DFT results

compound	space group	system	theory	V/N [Å³/atom]	measured
ordered Mg$_{0.5}$Zn$_{0.5}$SnO$_{3}$	Cm	-	PBE	12.8	-
zinc-blende GeC	F-43m	+1% biaxial strain in the (001) plane	MACE-MPA-0 (machine-learned potential)	12.5	-
CoNiSi4	P4/mmm	+3% biaxial strain in the (001) plane	CHGNet 0.3.0 (machine-learned potential)	13.2	-
Ge2 Ta1 Ti1	Immm	-	PBEsol	16.0	-
Ca1 Cl2	Fm$\bar{3}$m	-	PBEsol	24.2	Ca1 Cl2 (Pnnm): volume = 28.09 Å³/atom (diffraction)
AlB5N5P	Cm	-	PBE+D3(BJ)	11.9	-
Au2 In1	P6$_{3}$/mmc	at 10 GPa	r²SCAN	17.8	-
ordered Ge$_{0.25}$Si$_{0.75}$	P3m1	-	LDA	20.3	-
Sn4Ge9Si3	Cm	-2% biaxial strain in the (100) plane	MACE-MPA-0 (machine-learned potential)	24.8	-
C5 Si3 Ti2	P3m1	+1% [0001] uniaxial strain	LDA	11.1	-
F1 K1	Fm$\bar{3}$m	-	MACE-MPA-0+D3(BJ) (machine-learned potential)	19.1	volume = 19.11 Å³/atom (diffraction)
ordered In$_{0.5}$Ga$_{1.5}$O$_{3}$	Cm	-	PET-OMat-S (machine-learned potential)	12.3	-